Calculated properties

LaSn2Pb (P4/mmm) by DFT (PBE) => D_calc 8.361 g/cm^3, mean NN distance 3.443 angstrom, cell parameter a 4.889 angstrom, lattice parameter c 4.849 angstrom, average distance between Pb and its 12 nearest neighbours 3.448 angstrom, average distance between Sn and its 12 nearest neighbours 3.448 angstrom
Zn2ScGa3O8 (R-3m) by DFT (PBE) => D_calc 5.464 g/cm^3, mean NN distance 2.014 angstrom, cell parameter a 6.017 angstrom, lattice parameter c 14.91 angstrom, average distance between Ga and its 6 nearest neighbours 2.030 angstrom, average distance between Sc and its 6 nearest neighbours 2.100 angstrom
grossite CaAl4O7 by DFT (PBE) => D_calc 2.816 g/cm^3, mean NN distance 1.812 angstrom, cell parameter a 12.97 angstrom, b 8.962 angstrom, lattice parameter c 5.494 angstrom, cell angle beta (conventional cell) 106.2 degrees [experimental value: density 2.91 g/cm³ (printed as relative density), a = 12.894, b = 8.89, c = 5.449 Å (powder, X-ray diffraction, on the paper's own axes)]
Nb5W3Se8S8 (P1) by PBE+D3(BJ) => D_calc 6.736 g/cm^3, mean NN distance 2.464 angstrom, cell parameter a 6.613 angstrom, b 6.614 angstrom, lattice parameter c 12.71 angstrom, average distance between W and its 6 nearest neighbours 2.483 angstrom
Cd4Te3S (P-43m) by DFT (PBEsol) => D_calc 5.669 g/cm^3, mean NN distance 2.659 angstrom, cell parameter a 6.327 angstrom, average distance between S and its 4 nearest neighbours 2.576 angstrom, average distance between Te and its 4 nearest neighbours 2.798 angstrom
K2FCl (Pma2) by DFT (PBE) => D_calc 1.954 g/cm^3, mean NN distance 2.713 angstrom, cell parameter a 5.972 angstrom, b 6.112 angstrom, lattice parameter c 6.177 angstrom, mean nearest-neighbor distance d_NN(K) 2.623 angstrom
In3GaSb3P (Pm) by DFT (PBEsol) => D_calc 5.481 g/cm^3, mean NN distance 2.620 angstrom, cell parameter a 7.651 angstrom, b 4.425 angstrom, lattice parameter c 7.691 angstrom, cell angle beta (conventional cell) 109.5 degrees
Li2TaNbO6 (R3) by DFT (PBEsol) => D_calc 5.753 g/cm^3, mean NN distance 1.948 angstrom, cell parameter a 5.201 angstrom, lattice parameter c 14.19 angstrom, average distance between Nb and its 6 nearest neighbours 2.002 angstrom, average distance between Ta and its 6 nearest neighbours 2.001 angstrom
ZrTi3O8 (I-42m) by DFT (PBEsol) => D_calc 4.960 g/cm^3, mean NN distance 1.898 angstrom, cell parameter a 4.844 angstrom, lattice parameter c 10.35 angstrom, average distance between Zr and its 4 nearest neighbours 2.074 angstrom, average distance between Ti and its 4 nearest neighbours 1.892 angstrom
AlGaBN3 (Pm) by DFT (PBEsol) => D_calc 4.559 g/cm^3, mean NN distance 1.719 angstrom, average distance between B and its 4 nearest neighbours 1.663 angstrom, average distance between Ga and its 4 nearest neighbours 1.924 angstrom
Al4PAs2Sb (P-42m) by DFT (PBE) => D_calc 3.494 g/cm^3, mean NN distance 2.473 angstrom, cell parameter a 5.802 angstrom, lattice parameter c 5.796 angstrom, average distance between Al and its 4 nearest neighbours 2.513 angstrom
PdPb4 (Ccce) by DFT (PBEsol) => D_calc 11.57 g/cm^3, mean NN distance 2.863 angstrom, cell parameter a 6.708 angstrom, b 12.19 angstrom, lattice parameter c 6.567 angstrom, average distance between Pd and its 8 nearest neighbours 2.882 angstrom
YGa3Sc6N10 (Pm) by DFT (PBEsol) => D_calc 5.288 g/cm^3, mean NN distance 2.146 angstrom, cell parameter a 7.022 angstrom, b 4.490 angstrom, lattice parameter c 7.050 angstrom, cell angle beta (conventional cell) 90.04 degrees
Ta4Nb3MoC6 (Pm) by DFT (PBEsol) => D_calc 11.58 g/cm^3, mean NN distance 2.165 angstrom, cell parameter a 5.378 angstrom, b 3.102 angstrom, lattice parameter c 10.22 angstrom, cell angle beta (conventional cell) 100.1 degrees
Ga3Al2InN6 (P31m) by DFT (r2SCAN) => D_calc 5.498 g/cm^3, mean NN distance 1.930 angstrom, cell parameter a 5.570 angstrom, lattice parameter c 5.192 angstrom, average distance between Al and its 4 nearest neighbours 1.882 angstrom, average distance between In and its 4 nearest neighbours 2.153 angstrom
Hf3ZrN4 (Pm-3m) by DFT (r2SCAN) => D_calc 12.19 g/cm^3, mean NN distance 2.265 angstrom, cell parameter a 4.530 angstrom, average distance between Zr and its 6 nearest neighbours 2.265 angstrom, average distance between Hf and its 6 nearest neighbours 2.265 angstrom
Cs2Au2I3Br3 (Fmm2) by DFT (PBE) => D_calc 5.172 g/cm^3, mean NN distance 2.890 angstrom, cell parameter a 11.71 angstrom, b 12.00 angstrom, lattice parameter c 11.70 angstrom
Co3Re (Imm2) by DFT (PBE) => D_calc 12.92 g/cm^3, mean NN distance 2.501 angstrom, cell parameter a 2.589 angstrom, b 8.167 angstrom, lattice parameter c 4.412 angstrom, average distance between Re and its 12 nearest neighbours 2.550 angstrom
Al4P2AsSb (Pmm2) by DFT (PBEsol) => D_calc 3.310 g/cm^3, mean NN distance 2.433 angstrom, cell parameter a 4.022 angstrom, b 8.054 angstrom, lattice parameter c 5.677 angstrom, average distance between Al and its 4 nearest neighbours 2.466 angstrom
LaZn3PbSi (P63/mmc) by DFT (r2SCAN) => D_calc 7.475 g/cm^3, mean NN distance 2.856 angstrom, cell parameter a 5.758 angstrom, lattice parameter c 8.823 angstrom, average distance between Si and its 6 nearest neighbours 2.762 angstrom, average distance between Pb and its 6 nearest neighbours 2.762 angstrom
Sb3Se8 (R-3) by DFT (PBEsol) => D_calc 5.803 g/cm^3, mean NN distance 2.588 angstrom, cell parameter a 9.642 angstrom, lattice parameter c 10.63 angstrom, average distance between Sb and its 6 nearest neighbours 2.885 angstrom
BiSb3O4Br4 (I4mm) by PBE+D3(BJ) => D_calc 6.590 g/cm^3, mean NN distance 2.530 angstrom, cell parameter a 5.427 angstrom, lattice parameter c 16.39 angstrom, average distance between Bi and its 4 nearest neighbours 2.399 angstrom, average distance between Sb and its 4 nearest neighbours 2.245 angstrom
Bi4O4IBr3 (Pm) by DFT (r2SCAN) => D_calc 7.474 g/cm^3, mean NN distance 2.472 angstrom, cell parameter a 7.477 angstrom, b 3.952 angstrom, lattice parameter c 9.523 angstrom, cell angle beta (conventional cell) 90.34 degrees
Ni4AgCuSnSb (I-4m2) by DFT (PBEsol) => D_calc 9.926 g/cm^3, mean NN distance 2.558 angstrom, cell parameter a 5.963 angstrom, lattice parameter c 12.17 angstrom, average distance between Sn and its 8 nearest neighbours 2.647 angstrom, average distance between Sb and its 8 nearest neighbours 2.557 angstrom